DFT results

## AsCr2Ga [P21, #4], shear strain of +6.75% between the [100] and [010] directions
DFT (PBEsol) results
magnetic moment: 0.3 Bohr magnetons per atom

## O6Sr2TiV [P4/mmm, #123], +0.8% (100) biaxial strain
DFT (PBE) results
magnetic moment: 0.1 Bohr magnetons per atom

## Se4VW [P-6m2, #187]
vdW-DF-cx results
magnetic moment: 0.1 Bohr magnetons per atom

## CsK2Mn3F9 [P63/mmc]
PBE+U results
magnetic moment: 0.0 Bohr magnetons per atom

## Al2CdFe2O7 [C2/c, #15]
r2SCAN meta-GGA results
magnetic moment: 0.0 Bohr magnetons per atom

## B20-type GeMn
DFT (PBE) results
magnetic moment: 1.0 Bohr magnetons per atom
expt.: saturation moment per atom 1 μB (cubic B20 (FeSi type), ceramic, high-field magnetisation)

## Co3GePd3Si2 [P-6, #174]
r2SCAN+rVV10 results
magnetic moment: 0.4 Bohr magnetons per atom

## hcp Ni [P63/mmc, #194]
DFT-LDA results
magnetic moment: 0.6 Bohr magnetons per atom
expt.: Ni (fcc, Fm-3m): saturation moment per atom 0.604 μB (0 K)

## CoFeNi2 [R3m, #160], at p = 1.5 GPa
DFT (PBEsol) results
magnetic moment: 1.4 Bohr magnetons per atom

## Ca3FeGe2O8 [C2/c]
r2SCAN meta-GGA results
magnetic moment: 0.3 Bohr magnetons per atom

## Co4KNaSe4 [C2/m, #12], -1.5% (001) biaxial strain
DFT (PBE) results
magnetic moment: 0.4 Bohr magnetons per atom

## CoCu [P-6m2], +1.5% biaxial strain in the (10-10) plane
DFT-LDA results
magnetic moment: 0.7 Bohr magnetons per atom

## ordered Fe2As0.5P0.5 [P4mm, #99], +2.4% (001) biaxial strain
DFT (PBEsol) results
magnetic moment: 0.0 Bohr magnetons per atom

## Ruddlesden-Popper Fe2O6Sr3, +1.2% (110) biaxial strain
DFT (PBE) results
magnetic moment: 0.8 Bohr magnetons per atom

## FeNbO4 [F222, #22]
r2SCAN meta-GGA results
magnetic moment: 0.0 Bohr magnetons per atom

## Fe3NiO4 [Pmmm, #47], -2% (001) biaxial strain
DFT (PBEsol) results
remark: doubtful
magnetic moment: 1.7 Bohr magnetons per atom

## BeFe2V [Fm-3m, #225], fixed VFe2Al cell
DFT (PBEsol) results
magnetic moment: 0.2 Bohr magnetons per atom

## MoO4Ta [P21/c, #14], shear strain of +2.25% between the [001] and [010] directions
DFT (PBE) results
magnetic moment: 0.5 Bohr magnetons per atom

## HfMnO6Sr2 [P4/mmm, #123]
PW91 results
remark: not the ground state
magnetic moment: 0.3 Bohr magnetons per atom

## tetragonal perovskite O3RuSr [I4/mcm, #140]
DFT (PBEsol) results
magnetic moment: 0.0 Bohr magnetons per atom
expt.: O3RuSr (orthorhombic perovskite, Pnma): saturation moment per atom 0.28 μB

## AuFeMn2O6 [R3]
r2SCAN meta-GGA results
magnetic moment: 0.1 Bohr magnetons per atom

## CrTiN2 [P4/mmm], +3.6% uniaxial strain along [001], other dimensions held
DFT (PBEsol) results
magnetic moment: 0.6 Bohr magnetons per atom

## BrCrMgP [Pmm2, #25], shear strain of +4.5% between the [010] and [001] directions
revPBE results
magnetic moment: 1.0 Bohr magnetons per atom

## D03-ordered AlFe3, at p = 12 GPa
DFT-LDA results
magnetic moment: 1.2 Bohr magnetons per atom
expt.: AlFe3 (Fm-3m) at ambient pressure: saturation moment per atom 1.3 μB